C6H18I2N2 (P21/c): theory against experiment

Volume
- lab: 10.96 Å³/atom (295 K, diffraction)
- calculated, r2SCAN+rVV10: 10.46 Å³/atom